{"compound": "Sr(N3)2 (strontium azide)", "space_group": "Fddd, No. 70", "method": "DFT-r2SCAN", "incompressibility [GPa]": 42, "experiment": "bulk modulus = 49.1 GPa"}
{"compound": "TiAuAl", "space_group": "P63/mmc", "method": "r2SCAN+rVV10", "incompressibility [GPa]": 142}
{"compound": "Zn5TeS4", "space_group": "I-4m2, No. 119", "method": "r2SCAN+rVV10", "incompressibility [GPa]": 74}
{"compound": "Sr2V3O9", "space_group": "Cc, No. 9", "method": "r2SCAN+U", "incompressibility [GPa]": 90}
{"compound": "Li2CdCl4", "space_group": "Imma, No. 74", "method": "r2SCAN+rVV10", "incompressibility [GPa]": 33}
{"compound": "Ta5Rh", "space_group": "C2/m, No. 12", "method": "DFT-r2SCAN", "incompressibility [GPa]": 223}
{"compound": "ZnGaPbBi3", "space_group": "Imm2, No. 44", "method": "r2SCAN+rVV10", "incompressibility [GPa]": 41}
{"compound": "YSeI", "space_group": "Pmmn, No. 59", "method": "r2SCAN+rVV10", "incompressibility [GPa]": 21}
{"compound": "Li4V5O10", "space_group": "P1, No. 1", "method": "r2SCAN+U", "incompressibility [GPa]": 123}
{"compound": "TiSe (titanium monoselenide)", "space_group": "P-6m2, No. 187", "method": "DFT-r2SCAN", "incompressibility [GPa]": 123}
{"compound": "Hf3O", "space_group": "R-3c, No. 167", "method": "DFT-r2SCAN", "incompressibility [GPa]": 158}
{"compound": "ZnMo2O4", "space_group": "Fd-3m", "method": "r2SCAN+U", "incompressibility [GPa]": 169}
{"compound": "Ca4IrO6", "space_group": "R-3c", "method": "r2SCAN+rVV10", "incompressibility [GPa]": 125}
{"compound": "Ho2O2Se", "space_group": "P-3m1", "method": "r2SCAN+rVV10", "incompressibility [GPa]": 129}
{"compound": "CaAl2Si2-type BaCd2As2", "method": "r2SCAN+rVV10", "incompressibility [GPa]": 53}
{"compound": "La3Sn2O", "space_group": "Pnma, No. 62", "method": "DFT-r2SCAN", "incompressibility [GPa]": 52}
{"compound": "PrIrBr", "space_group": "P-3m1, No. 164", "method": "r2SCAN+rVV10", "incompressibility [GPa]": 44}
{"compound": "LaGaAl", "space_group": "I41md", "method": "DFT-r2SCAN", "incompressibility [GPa]": 70}
{"compound": "LiIrO4", "space_group": "P21/c, No. 14", "method": "DFT-r2SCAN", "incompressibility [GPa]": 89}
{"compound": "Nb7B6C3", "space_group": "Cmmm, No. 65", "method": "DFT-r2SCAN", "incompressibility [GPa]": 296}
{"compound": "NiPtGe2", "space_group": "P21/m, No. 11", "method": "DFT-r2SCAN", "incompressibility [GPa]": 155}
{"compound": "InSb3Se6", "space_group": "P21/m, No. 11", "method": "r2SCAN+rVV10", "incompressibility [GPa]": 27}
{"compound": "Ta2Ga", "space_group": "P42/mnm, No. 136", "method": "DFT-r2SCAN", "incompressibility [GPa]": 191}
{"compound": "AgCu4Hg8Ga3S16", "space_group": "I-4, No. 82", "method": "DFT-r2SCAN", "incompressibility [GPa]": 67}
{"compound": "PrLuSe3", "space_group": "Cmcm, No. 63", "method": "r2SCAN+rVV10", "incompressibility [GPa]": 72}
{"compound": "Hf2CuSi4", "space_group": "Cmcm, No. 63", "method": "DFT-r2SCAN", "incompressibility [GPa]": 140}
{"compound": "Mo16FeNi31", "space_group": "Fmm2, No. 42", "method": "DFT-PBEsol", "incompressibility [GPa]": 261}
{"compound": "WIr31", "space_group": "Pm-3m, No. 221", "method": "DFT-r2SCAN", "incompressibility [GPa]": 377}
{"compound": "MnGa11Se30", "space_group": "P1, No. 1", "method": "r2SCAN+rVV10", "incompressibility [GPa]": 21}
{"compound": "ZnGaSbTe", "space_group": "Pmn21", "method": "r2SCAN+rVV10", "incompressibility [GPa]": 53}
{"compound": "Zn3Al2Te6", "space_group": "R3", "method": "DFT-r2SCAN", "incompressibility [GPa]": 36}
{"compound": "Nb2Se", "space_group": "C2/m", "method": "DFT-r2SCAN", "incompressibility [GPa]": 128}